* Na2ScInI4Br2 (P-1): SevenNet-l3i5 (machine-learned potential) Voigt–Reuss–Hill shear modulus 5.05 GPa, Young's modulus E in the Hill approximation 13.14 GPa, polycrystalline Poisson's ratio ν (Hill average) 0.302, vL (polycrystal) 2.186 km/s, transverse wave speed cT in a polycrystalline solid 1.165 km/s, Debye temperature (elastic) 114.3 K
* orthorhombic PdTi martensite: DFT (PBEsol) (remark: without LO-TO splitting) ω_max(Γ) 248 cm^-1
* Sr4SbCl5 (Immm): GW (G0W0@r²SCAN) computed minimum direct band gap 2.884 eV
* Co₃Fe (R3̄m): SevenNet-l3i5 (machine-learned potential) (remark: without LO-TO splitting) ω_max(Γ) 421 cm^-1
* As₄Mg₃Rb₂Si (C222): DFT (PBEsol) conduction-band effective mass 0.20 m_e
* SiV₅ (Cmmm): HISS DOS within ~0.2 eV of EF 0.482 states/eV per atom
* YPd2Ag4 (I4/mmm): PET-OMAD-S (machine-learned potential) volume per atom 17.7 Å3/atom
* F₄Si (I4̄3m), at 8 GPa: r²SCAN+D3(BJ) lattice constant a 4.833 Å, density 3.062 g/cm3, average nearest-neighbor distance ⟨dNN⟩ 1.554 Å, min. Si–1NN distance 1.554 Å, d_max from Si to its first coordination shell 1.554 Å; vs experiment: F4Si (cubic, I-43m) at ambient pressure: a = 5.42 Å, density 2.12 g/cm³
* NaMgCuF6 (P312): DFT-LDA total magnetic moment per atom 0.22 μB per atom
* pyrochlore O₇Sc₂Si₂, -2% equibiaxial strain in (111): rigid-ion Morse (force field) volume per atom 9.7 Å3/atom; vs experiment: unstrained O7Sc2Si2 (C2/m): volume 11.47 Å³/atom (diffraction)
* CdHgSe₂Te₄Zn₄ (P2): PET-OMat-S (machine-learned potential) highest Γ-point phonon frequency of the simulation cell 191.6 cm^-1
* GaLiTe₂ (P4̄m2): PET-MAD-S 1.6+D3(BJ) (machine-learned potential) enthalpy of formation -0.73 eV per atom
* Sc3AlO (Pmmm): HSE06 hybrid DFT (remark: doubtful: it includes the strain energy of another functional's geometry) enthalpy of formation -1.43 eV per atom
* Ti3TeSe (Cmcm): rMS-RPBEl DOS within ~0.4 eV of EF 0.685 states/eV per atom
* hexagonal FeGe (P6/mmm), +3% equibiaxial strain in (101̄0): DFT (PBEsol) total magnetic moment per atom 0.68 μB per atom; vs experiment: unstrained FeGe (B20, P213): saturation moment per atom 0.5 μB (bulk, field-saturated helimagnet)
* C₆Nb₂Ta₃Ti (P3m1): MACE-MPA-0 (machine-learned potential) bulk elastic modulus 339 GPa